First-principles data

## C$_5$H$_4$N$_2$O$_2$ [#11]
r2SCANh results
theoretical smallest direct gap: 3.999 eV

## NaLi3Au4Br8 [R-3m], +2.4% biaxial strain in the (0001) plane
vdW-DF2 results
theoretical smallest direct gap: 2.307 eV

## MgSnSe$_2$ [#26]
hybrid DFT (HSE06) results
theoretical smallest direct gap: 2.584 eV

## BAl3As2P2 [Pm]
HSE06@PBE results
theoretical smallest direct gap: 1.404 eV

## Au$_3$La$_3$AsP$_2$H$_3$ [#146]
hybrid DFT (HSE06) results
theoretical smallest direct gap: 0.813 eV
hole mass (harmonic mean over directions): 0.239 m_e

## Ta$_2$AlLaO$_8$ [#82]
B3LYP results
theoretical smallest direct gap: 5.101 eV

## Mg2ZnSe2Te [I-4m2], +1.12% shear strain between [100] and [001]
evGW@r2SCAN results
theoretical smallest direct gap: 3.481 eV

## BiCd$_2$PO$_6$ [#36]
DFT (PBEsol) results
theoretical smallest direct gap: 2.668 eV

## C$_8$H$_6$CrO$_4$ [#2]
GW (G0W0 from r2SCAN) results
theoretical smallest direct gap: 4.814 eV

## Au$_2$SiSe$_3$ [#36]
B1WC results
theoretical smallest direct gap: 2.380 eV

## MgHg3S4 [R3m], on the lattice of MgCd3S4
r2SCAN+D3(BJ) results
theoretical smallest direct gap: 0.375 eV

## As4N6O [Pnnm]
hybrid DFT (HSE06) results
theoretical smallest direct gap: 4.136 eV

## GeTiO3 [P4mm], at 8 GPa
HSEsol results
theoretical smallest direct gap: 3.719 eV
hole mass (harmonic mean over directions): 0.531 m_e

## rhombohedral sulphur, at 0.5 GPa
HSE06+D3 results
theoretical smallest direct gap: 3.395 eV

## Rb$_2$AsGeH [#11]
GW (G0W0 from r2SCAN) results
theoretical smallest direct gap: 1.335 eV

## magnesium aluminum oxide spinel, -0.75% uniaxial strain along [111]
hybrid DFT (HSE06) results
theoretical smallest direct gap: 7.215 eV
median energy of the optical transitions: 15.14 eV
energy relative to the unstrained cell: 0.669 meV/atom
uniaxial stress, positive in tension: -2.785 GPa

## HfAu$_2$SSe$_2$ [#12]
hybrid DFT (HSE06) results
theoretical smallest direct gap: 1.299 eV
median energy of the optical transitions: 4.637 eV

## ZrHfCu$_4$Se$_6$ [#6], +0.8% uniaxial strain along [010]
HSE06+D3(BJ) results
theoretical smallest direct gap: 1.209 eV

## SnPb$_3$SeTe$_2$S [#25], +1.6% biaxial strain in the (001) plane
M08-HX results
remark: doubtful
theoretical smallest direct gap: 2.512 eV

## InSiS3 [P-31m], +3% uniaxial strain along [1-100], other dimensions held
HSE06+D3 results
theoretical smallest direct gap: 2.869 eV
energy relative to the unstrained cell: 6.961 meV/atom
uniaxial stress, positive in tension: 3.333 GPa

## PdLa$_4$O$_7$ [#12]
DFT (PBEsol) results
theoretical smallest direct gap: 0.825 eV

## NbTaLa$_2$O$_8$ [#3]
GW (G0W0 from r2SCAN) results
theoretical smallest direct gap: 5.632 eV

## MgAsP [#21]
hybrid DFT (HSE06) results
theoretical smallest direct gap: 1.759 eV
median energy of the optical transitions: 4.960 eV

## AlInP$_2$ [#115], +1% uniaxial strain along [001]
rev-vdW-DF2 results
theoretical smallest direct gap: 1.648 eV
experimental value: Al0.5In0.5P (alloy, F-43m): smallest direct gap 2.69 eV (film, 5 K)